Crystal & Space group & System & Method & Remark & Result & lab value \\
\hline
CaCoGa6 & P4/mmm & - & MACE-MPA-0 (machine-learned potential) & - & lowest optical phonon at the zone centre (negative if imaginary) 57.48 cm⁻¹ & - \\
Mn$_4$FeRu$_3$Ni$_4$In$_4$ & P$\bar{4}$3m, no. 215 & - & MACE-MPA-0 (machine-learned potential) & without LO-TO splitting & top optical phonon 234 cm-1 & - \\
FrAg$_2$CuS$_2$ & C2/m, no. 12 & - & HSE06 & - & mean distance from the S site to its 3 nearest neighbours 2.311 Å & - \\
Y$_4$SnPTe$_2$ & Imma, no. 74 & - & r2SCAN & - & bulk modulus 66 GPa & - \\
C$_5$H$_3$ClN$_2$O$_2$ & P1, no. 1 & at 4 gigapascals & r²SCAN+D4 & - & volume 9.6 Å³/atom & C5H3ClN2O2 (P1) at ambient pressure: volume 11.50 Å³/atom (100 K, diffraction) \\
USbTe & P4/nmm, no. 129 & - & PBEsol & - & spin polarisation near the Fermi level 89.80 %; largest spin moment on one atom 2.312 μB & ordered moment 1.93 μB (tetragonal P4/nmm, single crystal, for U, magnetization) \\
SrMoTeO$_6$ & P312, no. 149 & - & SevenNet-0 (machine-learned potential) & without LO-TO splitting & top optical phonon 621 cm-1 & - \\
C$_6$H$_4$Br$_2$S & P2$_1$/c, no. 14 & at 1.5 gigapascals & r²SCAN+D3(BJ) & - & hole mass (harmonic mean over directions) 1.936 m_e & - \\
LaY2O4 & Cmcm & +1.5% biaxial strain in the (001) plane & HSE06 & - & energy relative to the unstrained cell 5.604 meV/atom; mean in-plane stress, positive in tension 4.082 GPa & - \\
BaYCu$_2$Pb$_2$ & P$\bar{3}$m1, no. 164 & - & PBEsol & - & energy of formation -0.41 eV/atom & - \\
TaRh & Cmmm & - & HSE06 & doubtful: the average over energy may be far from the value at the Fermi level itself, and can even change the other way & density of states within about 0.2 eV of the Fermi level 0.568 states/eV per atom & - \\
In$_3$Al$_3$Se$_2$Te$_4$ & Cm, no. 8 & (001) in-plane biaxial strain of -0.5% & HSE06+D3 & - & theoretical band gap 1.90 eV & - \\
CoRhAl & P3m1 & - & HSE06 & doubtful & volume 13.6 Å³/atom & - \\
Pt$_4$Al & I4/m, no. 87 & - & MS-PBEl & - & volume 14.7 Å³/atom & - \\
La$_5$PSb$_4$ & I4/mmm, no. 139 & - & PET-OMat-S (machine-learned potential) & - & shear modulus (Hill average) 28.28 GPa; Young's modulus (Hill average) 72.09 GPa; elastic constant C11 88.20 GPa; elastic constant C12 53.13 GPa; elastic constant C13 17.21 GPa; elastic constant C33 127.9 GPa & - \\
Mg5Zn3S8 & Pm & - & HSE06 & - & volume 21.6 Å³/atom & - \\